| Formula | Space group | System | Functional | Mean atomic volume [Å^3/atom] | experiment |
|---|---|---|---|---|---|
| TaMo$_2$WAs$_6$ | Cm | +3% [010] uniaxial strain | DFT-PBEsol | 17 | - |
| ordered W$_{0.6}$Mo$_{0.4}$ | Fmmm | -3% biaxial strain parallel to (001) | DFT-PBEsol | 15 | - |
| ReSSe | R3m | - | PBE+D3(BJ) | 18 | - |
| ordered NaTa$_{0.5}$Nb$_{0.5}$O$_3$ | Fm$\bar{3}$m | - | DFT-PBE | 13 | - |
| CuAu-ordered In$_{0.5}$Ga$_{0.5}$Sb | P$\bar{4}$m2 | - | PET-MAD-S 1.6 (machine-learned potential) | 32 | - |
| BaSrTi2O6 | P4/mmm | -1% biaxial strain in the (110) plane | MACE-MPA-0+D3(BJ) (machine-learned potential) | 12 | - |
| Rb$_2$CoGe$_2$O$_6$ | C222$_1$ | - | PBE+U | 17 | - |
| rock-salt TiN | Fm$\bar{3}$m | +1% biaxial strain parallel to (001) | RPBE | 10 | unstrained TiN (Fm-3m): volume = 9.51 Å³/atom (diffraction) |
| Mg$_{10}$ZnPb | P$\bar{6}$2m | - | DFT-PBE | 23 | - |
| Ge$_3$C | P3m1 | - | DFT-PBEsol | 17 | - |
| hcp Ta | P63/mmc | - | AM05 | 18 | Ta (P-421m): volume = 18.44 Å³/atom (295 K, diffraction) |
| alpha-SnO | P4/nmm | +1.5% biaxial strain parallel to (001) | PBE+D3(BJ) | 18 | unstrained SnO (P4/nmm): volume = 17.48 Å³/atom (diffraction) |
| InAlSb2 | P3m1 | -1% biaxial strain in the (0001) plane | DFT-PBEsol | 31 | - |
| RhCoAu$_2$ | C2/m | - | DFT-PBEsol | 15 | - |
| MnCoPd3Ni3 | P-4m2 | -2% biaxial strain in the (001) plane | CHGNet 0.3.0 (machine-learned potential) | 13 | - |
| SnMoS2Se2 | P3m1 | +1.5% biaxial strain in the (0001) plane | rVV10 | 23 | - |